DFT results

With HSE06, we obtain for CaPrCrO$_{4}$ (space group Cmc2$_{1}$) (remark: 4f levels left out) a calculated energy band gap of 4.13 eV. Calculations on the MnIr$_{5}$(001) surface (space group C2/m) (slab: large) with RPBE yield an E$_{ad}$ of H using RPBE of -0.52 eV, a CO adsorption energy (RPBE) of -1.99 eV and an energy of adsorption of H minus that of CO using the Hammer–Hansen–Nørskov revised PBE (RPBE) functional of 1.46 eV. With the study of doping limits (r2SCAN+rVV10, against HSE06's band edges), we obtain for ZrSe$_{2}$ (zirconium diselenide) (space group P$\bar{3}$m1) an E$_{pin}$(p-type) − E$_{VBM}$ of 0.04 eV and an E$_{CBM}$ − E$_{pin}$ for n-type doping of -1.07 eV. Calculations on In$_{2}$SnTe (space group I$\bar{4}$2d) with r2SCAN+rVV10 yield a formation enthalpy of -0.20 eV/atom. Calculations on Pa$_{2}$Mo (space group I4/mmm) with r2SCAN yield a minimum swap energy ΔE$_{swap}$ over pairs of unlike atoms of 1.30 eV. In experiments on YPO4 (I41/amd), the optical gap is 8.55 eV (powder, 7 K, exciton peak in VUV luminescence excitation spectrum). With evGW0 from r2SCAN, we obtain for tetragonal yttrium orthophosphate an E$_{g}$^dir (evGW₀) of 9.64 eV. With Slack's formula on r2SCAN's elastic constants, we obtain for SrGa2O4 (space group P21/c) a Slack-model lattice thermal conductivity κ$_{L}$ at 300 K of 1.2 W/mK. Calculations on HfTeO$_{5}$ (space group C2/c) with DD-r2SCANH with spin-orbit coupling yield a lowest direct band-to-band transition energy minus band gap in DD-r2SCANH of 0.20 eV. Calculations on YAlSe$_{3}$ (space group P2$_{1}$/c) with r2SCAN yield a magnetization M of 0.00 Bohr magnetons per atom. With r2SCANh, we obtain for ScMoO$_{4}$ (space group Pbcn) an average volume per atom of 11.4 Å³/atom. With r2SCAN, we obtain for the TmAgPb(30$\bar{3}$1) surface (space group P$\bar{6}$2m) an E$_{surf}$ of 1.02 J/m2. With r2SCAN+rVV10, we obtain for La$_{3}$HfSb$_{5}$ (space group P6$_{3}$/mcm) a shear modulus G of 38 GPa and a Young's modulus E of 96 GPa. With r2SCAN+D4, we obtain for AgBi$_{3}$ (space group Imm2) a formation enthalpy of 0.17 eV/atom. Calculations on Sc$_{2}$GeTe$_{4}$ (space group C2/m) with HSE06 yield a calculated energy band gap of 1.44 eV. Calculations on the Zn$_{2}$AlO$_{2}$N(100) surface (space group Cmc2$_{1}$) with r2SCAN yield an ionization potential of 5.78 eV. Calculations on the La$_{6}$Rh$_{3}$Au(011) surface (space group Amm2) with r2SCAN yield an E$_{surf}$ of 0.79 J/m2. As measured, Ti2AlN (P63/mmc) has a bulk modulus of 169 GPa (MAX phase). Calculations on Ti$_{2}$AlN (space group P6$_{3}$/mmc) with r2SCAN+rVV10 yield a compression modulus of 171 GPa. With r2SCAN, we obtain for Ba4Zr3TiO12 (space group P4/mmm) a theoretical density of 6.14 g/cc, a formation energy with respect to competing phases of 12 meV atom⁻¹ and an E$_{coh}$ of 6.74 eV/atom. Calculations on CsBiF$_{6}$ (cesium hexafluorobismuthate) (space group R$\bar{3}$) with HSE06 yield a calculated lowest direct bandgap of 5.53 eV and a calculated energy gap including spin-orbit interaction of 5.29 eV. With r2SCAN+rVV10, we obtain for Ge$_{2}$Te$_{3}$ (space group P$\bar{3}$1m) an average volume per atom of 29.6 Å³/atom. Calculations on the Y$_{2}$AsS(10$\bar{1}$4) surface (space group R$\bar{3}$m) with r2SCAN yield a molecular H$_{2}$ adsorption energy (DFT, r2SCAN) of -0.18 eV. Calculations on SrSb$_{2}$ (space group C2/m) (face: (1 1 0)) with a learned potential, on slabs that it relaxed and DFT didn't yield an area-weighted surface energy of the Wulff shape (MLIP-relaxed slabs, no DFT relaxation) of 0.39 J/m2, a relative area of the predominant {hkl} family on the equilibrium crystal shape (ECS), from MLIP-optimized slabs without DFT reoptimization of 41 %, a Wulff shape flatness (MLIP-relaxed slabs, no DFT relaxation) of 1.546, a Wulff shape elongation (MLIP-relaxed slabs, no DFT relaxation) of 1.18, an equilibrium morphology sphericity (slabs optimised by ML potential, not by DFT) of 0.86 and a proportion of the equilibrium habit covered by {110} faces, based on MLP-relaxed slabs without DFT re-relaxation of 13 %. With the study of doping limits (r2SCAN, against HSE06's band edges), we obtain for Ga$_{4}$GeSb$_{2}$Te (space group I$\bar{4}$2m) an E$_{CBM}$ − E$_{pin}$ for n-type doping of 0.455 eV and an E$_{pin}$(p-type) − E$_{VBM}$ of -0.05 eV. With GW (G0W0@HSE06), we obtain for Ga$_{7}$AlO$_{12}$ (space group P$\bar{1}$) (start: HSE06) a calculated energy band gap of 5.68 eV. Calculations on BaIr$_{3}$Ga$_{2}$ (space group P6/mmm) with r2SCAN yield a shear modulus G of 76 GPa and a Young's modulus E of 196 GPa. With r2SCAN, we obtain for YMn4Al8 (space group I4/mmm) a highest magnetic moment on any atom of 2.74 Bohr magnetons, a saturation magnetisation μ_0M_s of 0.00 T, an unsigned degree of spin polarisation at E$_{F}$ of 0.00 % and an energy gain of the FM state over the most stable alternative spin configuration of -20 meV per magnetic atom. With r2SCAN, we obtain for PrCu4Ag (space group F-43m) a theoretical density of 8.89 g/cc, a formation energy with respect to competing phases of -4 meV atom⁻¹ and a density of states at the Fermi level of 0.40 per eV per atom. Calculations on the BaCu$_{2}$Al$_{3}$(10$\bar{1}$0) surface (space group P6/mmm) with r2SCAN+rVV10 yield an E$_{surf}$ of 1.03 J/m2. With r2SCAN+rVV10, we obtain for the (100) surface of CsPb2I5 (space group I4/mcm) an E$_{surf}$ of 0.24 J/m2. Calculations on the Y$_{4}$In$_{2}$O(10$\bar{1}$) surface (space group P2$_{1}$/m) with r2SCAN yield an electron work function of 3.48 eV. In experiments on VSi2 (P6222), the shear modulus is 147.9 GPa (single crystal, Hill average of measured single-crystal elastic constants) and the Young's modulus is 342.6 GPa (single crystal, Hill average of measured single-crystal elastic constants). Calculations on VSi$_{2}$ (vanadium disilicide) (space group Cmcm) with r2SCAN yield a shear modulus G of 110 GPa and a Young's modulus E of 269 GPa. Calculations on the Ta$_{2}$Cr$_{3}$Si(11$\bar{2}$3) surface (space group P6$_{3}$/mmc) (spin-paired calculation) with r2SCAN+rVV10 yield an E$_{surf}$ of 3.82 J/m2.